Calculated properties

ZrSi5C6 (R3) (on the lattice of TiSi5C6) was studied in DFT-PBEsol, where its low-frequency dielectric constant equals 15.2.

Within DFT-PBEsol, BaSnTeO₆ (P-6c2, no. 188) (using the BaGeTeO₆ cell parameters) is found to have a low-frequency dielectric constant of 8.8.

Within DFT-r2SCAN, Ba₂MgF₆ (I4/mmm, no. 139) ((001) plane strained biaxially by -0.75%) is found to have a low-frequency dielectric constant of 12.0.

Within DFT-PBEsol, CsKCa2Sb2 (P4mm) is found to have a low-frequency dielectric constant of 12.9.

Within DFT-PBEsol, Ruddlesden-Popper Sr₂TiO₄ (I4/mmm, no. 139) ([110]–[001] shear strain: +2.4%) is found to have a low-frequency dielectric constant of 63.3. Experiment gives unstrained Sr2TiO4 (Ruddlesden-Popper n=1, I4/mmm) a static permittivity of 37.4 (ceramic, 300 K, dielectric measurement).

Within DFT-r2SCAN, MgTiF₆ (C2/m, no. 12) is found to have a low-frequency dielectric constant of 6.2.

Within DFT-PBEsol, SrTa2O6 (P-31m) is found to have a low-frequency dielectric constant of 17.7. Experimentally, SrTa2O6 (phase not stated) has a static permittivity of 110.

Cu₂ZnI₄ (I-42m, no. 121) (+2% uniaxial deformation along [100], cell otherwise fixed) was studied in DFT-r2SCAN, where its low-frequency dielectric constant equals 6.7.

Within DFT-r2SCAN, CaInO₆I (P312, no. 149) is found to have a low-frequency dielectric constant of 9.2.

Li2CaMgBrCl5 (P1) was studied in DFT-PBEsol, where its low-frequency dielectric constant equals 8.7.

ZrSi4C5 (P3m1) was studied in DFT-r2SCAN (remark: doubtful), where its low-frequency dielectric constant equals 14.0.

Within r²SCAN+D3(BJ), NaHClBr (Cm, no. 8) ((100) plane strained biaxially by +0.75%) is found to have a low-frequency dielectric constant of 7.3.

Within DFT-r2SCAN, HfO₂ (C2/m, no. 12) is found to have a low-frequency dielectric constant of 13.5. Measurements on HfO2 (phase not stated) find a static permittivity of 25 (298 K).

Within DFT-r2SCAN, MgCd4S2Se3 (Imm2) (+3% biaxial strain in the (001) plane) is found to have a low-frequency dielectric constant of 9.3.

ZrGeC₂ (P3m1, no. 156) was studied in DFT-PBEsol (remark: doubtful), where its low-frequency dielectric constant equals 21.9.

Ba₃Lu₄O₉ (R3, no. 146) ((10-10) plane strained biaxially by -1.2%) was studied in DFT-r2SCAN, where its low-frequency dielectric constant equals 23.8.